Lattice constant c, by material and method

rhombohedral Sm. Calculations give 26.45 Å with DFT-r2SCAN, 25.39 Å with DFT (LDA), 26.74 Å with PBE0, 26.1 Å with optB88-vdW and 26.35 Å with DFT-PBE. Measurements give 26.207 Å (αSm type (rhombohedral), 297 K) and 26.249 Å (rhombohedral, Sm type, hexagonal axes).

Sc5Si3 (P63/mcm). Calculations give 5.815 Å with PBE0, 5.689 Å with DFT (LDA), 5.827 Å with DFT-PBE, 5.742 Å with AM05 and 5.751 Å with DFT-PBEsol. Experiment gives 5.812 Å (cell quoted from ICSD entry 23932).

Ba2MgB6O12 (R-3). Calculations give 17.07 Å with DFT-PBE. Measurements give 16.721 Å (293 K, diffraction).

K6MgO4 (P63mc). Calculations give 6.581 Å with DFT-r2SCAN. Measurements give 6.58 Å (hexagonal, single crystal).

Ba3As2O8 (R-3m). Calculations give 21.14 Å with DFT-PBEsol, 21.29 Å with DFT-r2SCAN and 21.22 Å with DFT-HSE06. Measurements give 21.18 Å (trigonal), 21.204 Å (trigonal) and 21.163 Å (diffraction).

cinnabar (HgS) (P3121). Calculations give 9.417 Å with DFT-PBEsol. Experiment gives 9.5 Å (cinnabar) and 9.495 Å (α, cinnabar).

tetragonal Cu2HgI4. Calculations give 12.62 Å with DFT-r2SCAN, 12.62 Å with DFT-HSE06 and 12.91 Å with DFT-PBE. In the lab it is 12.218 Å (β) and 12.254 Å (β).

H4NI phase III. Calculations give 4.337 Å with r²SCAN+D3(BJ) and 4.414 Å with HSE06+D3. In the lab it is 4.37 Å (tetragonal (B25), low-temperature phase, below -42.5 °C) and 4.38 Å (γ (B25)).